1. calcium metatantalate (CaTa2O6) [C2/m, monoclinic]: r²SCAN+D3(BJ)-ATM calculated energy gap 4.76 eV [experimental value: CaTa2O6 (phase not stated): band gap 4.0 eV]
2. In3 Ni2 [P-3m1, trigonal], Mn substituting for In (11-fold site), 1 in 18: DFT-PBEsol electron spin polarization in an energy window around EF -0.27 %, total magnetization of the cell 4.094 μB, largest atomic spin magnetic moment 3.736 μB
3. Ba1 Bi2 F12 [P-1, triclinic], 2D form, 2 layers: r²SCAN+D3(BJ) calculated Eg (direct) 3.580 eV
4. Au1 In1 Nb1 [P6_3/mmc, hexagonal]: hybrid DFT (HSE06) calculated energy gap 0.00 eV
5. Ga1 In1 La1 [P-62m, hexagonal]: DFT (r2SCAN) cell volume per atom 25.8 Å³ per atom
6. ordered Hf0.75Ti0.25S0.25Se1.75 [P3m1, trigonal], neutral missing Se atom (site 2 of 7), 36-atom cell: r²SCAN+D3(BJ) calculated energy gap between occupied and unoccupied states 0.000 eV
7. Ni1 Si1 V1 [P3m1, trigonal], As substituting for Si (next to 4 Ni), 1 in 12: PET-OMat-S (machine-learned potential) energy of substitution 0.53 eV
8. Co3 Cr2 Ni3 S8 [F222, orthorhombic]: DFT (r2SCAN) (remark: doubtful) mean density of states in a window of roughly ±0.4 eV centred on EF 0.539 states/eV per atom, electron spin polarization in an energy window around EF -57.81 %, largest atomic spin magnetic moment 1.997 μB, energy relative to the composition-weighted average of CrNi3S4 and CrCo3S4 in their P-43m forms -52.59 meV/atom
9. Co1 Pt5 [P4/mmm, tetragonal]: PBEsol+DMFT calculated energy gap 0.00 eV
10. Al1 Au6 La2 [P-3m1, trigonal], neutral Au antisite on the La site, 27-atom cell: hybrid DFT (HSE06) mean density of states in a window of roughly ±0.4 eV centred on EF 0.320 states/eV per atom
11. Al2 Cu4 Hf1 Sr1 [P-6m2, hexagonal], neutral Hf antisite on the Cu site (11-fold site), 32-atom cell, from the pure elements: hybrid DFT (HSE06) (remark: doubtful: it includes the strain energy of another functional's geometry) defect formation energy 2.09 eV
12. Ag1 Co1 [P3m1, trigonal], (11-20) surface, 8.1 Å film: DFT (r2SCAN) vacuum work function 4.18 eV
13. Hf1 N4 Ta1 Zr2 [P3m1, trigonal], neutral missing Zr atom (site 1 of 2), 32-atom cell, from the pure elements: hybrid DFT (HSE06) (remark: doubtful: it includes the strain energy of another functional's geometry) defect formation energy 2.72 eV
14. Co2 Ni3 [I4/mmm, tetragonal], (101) surface, 9.7 Å film: PET-OMat-S (machine-learned potential) surface energy σ 2.45 J/m2
15. Ca4 O5 Zn1 [I4, tetragonal], (100) surface, 11.0 Å film: DFT (LDA) IP 4.40 eV
16. As2 Ga2 In1 Sb1 [Cm, monoclinic], (010) surface, 8.4 Å film: hybrid DFT (HSE06) calculated energy gap 1.55 eV
17. Cu2 Pd3 W1 [P4/mmm, tetragonal]: GAM (remark: doubtful: it includes the strain energy of another functional's geometry) enthalpy of formation 0.02 eV/atom
18. cadmium indium selenide (CdIn2Se4) [Fmm2, orthorhombic], Sn substituting for In (site 2 of 2), 1 in 8: DFT (r2SCAN) a 8.304 Å, b lattice parameter 8.298 Å, unit-cell edge length c 24.01 Å, avg. dopant–NN distance (4 neighbors) 2.697 Å, volume change per atom 1.060 %
19. CaLa2SbN [P4/mmm], neutral N vacancy, 40-atom cell: DFT (r2SCAN) average outward displacement of the defect's nearest neighbors 0.050 Å, maximum host-atom displacement 0.125 Å
20. VS [Pnma]: DFT-PBEsol cell volume per atom 13.0 Å³ per atom [experimental value: volume 14.11 Å³/atom (diffraction)]
21. BaPd3Ge [Imma], neutral Pd vacancy (site 2 of 2), 30-atom cell, from the pure elements: hybrid DFT (HSE06) (remark: doubtful: it includes the strain energy of another functional's geometry) defect formation energy 1.33 eV
22. WMo2Ru3 [P-6m2], neutral Mo vacancy, 54-atom cell, from the pure elements: vdW-DF2 (remark: doubtful: it includes the strain energy of another functional's geometry) defect formation energy 0.90 eV
23. La3 Sb2 Sn1 [Immm, orthorhombic], (100) surface, 9.0 Å film: DFT (r2SCAN) calculated energy gap 0.00 eV
24. scandium aluminate (ScAlO3) [P2_1/m, monoclinic]: MACE-MPA-0 (machine-learned potential) Hill shear modulus 72.16 GPa, VRH Young's modulus 184.9 GPa, Hill-averaged Poisson ratio 0.281, polycrystalline longitudinal sound velocity 8.519 km/s, shear sound speed (polycrystalline) 4.699 km/s, Debye temperature from elastic constants 677.4 K [experimental value: ScAlO3 (perovskite, Pnma): shear modulus 140 GPa (isotropic aggregate value), longitudinal speed of sound 10.08 km/s (isotropic aggregate), transverse speed of sound 5.72 km/s (isotropic aggregate value)]